Simulation summary

formula  space group  system  functional  remark  V/N [Å3/atom]  measured
LiAgAuSn  F-43m  -  PET-OMat-S (machine-learned potential)  -  18  -
Cu3Au-type InMg3  -  -  PET-MAD-S 1.6 (machine-learned potential)  -  22  -
La2O2Te  I4/mmm  +2% biaxial strain in the (001) plane  PBE  -  23  unstrained La2O2Te (I4/mmm): volume 22.13 Å³/atom (diffraction)
orthorhombic CoFeMn2  Pmmm, no. 47  +0.5% (001) biaxial strain  SevenNet-l3i5 (machine-learned potential)  doubtful: it relaxed to a cell whose proportions differ from the given one's by over 8%  11  -
trigonal AlAsPTl  P3m1, no. 156  -  r2SCAN  -  25  -
AlB2-type B2Zr  P6/mmm, no. 191  -  MACE-MPA-0 (machine-learned potential)  -  10  volume 10.18 Å³/atom (diffraction)
monoclinic Al2Ga3InSb6  Cm, no. 8  -  PET-MAD-S 1.6 (machine-learned potential)  -  30  -
monoclinic MoN2W  Cc, no. 9  +1% (010) biaxial strain  MACE-MPA-0 (machine-learned potential)  doubtful  10  -
rhombohedral MoS4W  R3m, no. 160  uniaxial strain ε = +3% along [1-100]  PBE+D3(BJ)  -  18  -
tetragonal HfO4Zr  I41/a, no. 88  +1% (001) biaxial strain  PET-OMat-S (machine-learned potential)  -  12  -
monoclinic NiP2  C2/c, no. 15  -  PBEsol  -  14  volume 14.50 Å³/atom (diffraction)
WC-type MoN  P-6m2, no. 187  -  MACE-MPA-0 (machine-learned potential)  -  10  MoN (P63mc): volume 10.01 Å³/atom (diffraction)
B20 CoSi  -  uniaxial strain ε = -3% along [001]  GFN1-xTB (tight binding)  -  11  -
orthorhombic Ge2PbTe3  Immm, no. 71  -  PBEsol  -  28  -
cubic CdTe  -  pressurized to 4 GPa  PBE  -  33  CdTe (F-43m) at ambient pressure: volume 34.01 Å³/atom (diffraction)
tetragonal CsAuI3  I4/mmm  -  PET-OMat-S (machine-learned potential)  -  45  volume 41.49 Å³/atom (297 K, diffraction)
tetragonal Cl2Cu3O4Sr2  I4/mmm, no. 139  -  SevenNet-0 (machine-learned potential)  -  18  volume 17.07 Å³/atom (diffraction)
rock-salt CTa  -  -  r2SCAN  -  11  volume 11.04 Å³/atom (diffraction)
tetragonal Al2InN4Y  P-42m, no. 111  -  PBEsol  -  13  -
trigonal CoN2Sn  P3m1, no. 156  -  PET-OMat-S (machine-learned potential)  -  13  -
beta-O2Pt  Pnnm, no. 58  -2.4% (001) biaxial strain  r2SCAN  -  10  -
WVC2  Pmm2  -  revPBE  -  10  -
monoclinic InSbTe3  C2/m, no. 12  -  PBE+D3(BJ)  -  31  -
simple cubic Sb  -  -  r2SCAN  -  29  volume 31.55 Å³/atom (diffraction)
orthorhombic AuCuPt4Sn2  Amm2, no. 38  -  PBEsol  -  16  -
trigonal CGe5Si3Ta3  P3m1, no. 156  -  PBEsol  -  20  -
cubic HfN  F-43m, no. 216  -  PBE  -  15  HfN (Fm-3m): volume 11.53 Å³/atom (diffraction)
face-centered cubic Au  -  pressurized to 2 GPa  PW91  -  18  Au (Fm-3m) at ambient pressure: volume 16.88 Å³/atom (293 K, diffraction)
LaAlGe  I41md  -  r2SCAN  -  24  volume 23.23 Å³/atom (diffraction)
monoclinic C2Ge2Si3Sn  Pm, no. 6  -  GFN1-xTB (tight binding)  -  16  -
AgCu2Al2  R3m  -  EAM (force field)  -  15  -
Au3CdPb  P3m1  -1% uniaxial strain along [11-20]  PET-OMAD-S (machine-learned potential)  -  21  -